Simulation summary

gray tin (Sn), (0 0 1) surface plane, H-passivated thin film, t = 6.6 Å by PBE => valence band maximum below the vacuum level 5.1 eV
Ge₂SSe (Pmc2₁), ultrathin sheet, 3 layers thick by LDA (remark: doubtful) => valence band maximum below the vacuum level 5.0 eV; vs measured: Ge2SSe (alloy, Pnma): ionisation energy = 5.6 eV (XPS)
zinc-blende AlP (F4̄3m), (1 1 0) surface plane, t_film = 3.9 Å by HSE06 => valence band maximum below the vacuum level 6.6 eV
In₂PSb, film, in (112̄0) orientation,, parent-cubic {110} orientation, thickness of about 9 Å, with replacement of the outermost antimony by bismuth by HSE06 => valence band maximum below the vacuum level 4.9 eV
AlInPSb (R3m), (112̄0) surface plane, t_film = 4.3 Å by PBEsol => valence band maximum below the vacuum level 5.3 eV
SiGe₅ (I4̄m2), (1 0 0) surface plane, H-passivated thin film, t = 4.0 Å by PBE => valence band maximum below the vacuum level 4.9 eV
sodium telluride (Na₂Te), film, in (110) orientation,, with a thickness of about 8 Å by HSE06@PBE => valence band maximum below the vacuum level 5.1 eV
AsSbI₆ (R3), ultrathin sheet, 1L nanosheet by PBE+D3(BJ) => valence band maximum below the vacuum level 6.0 eV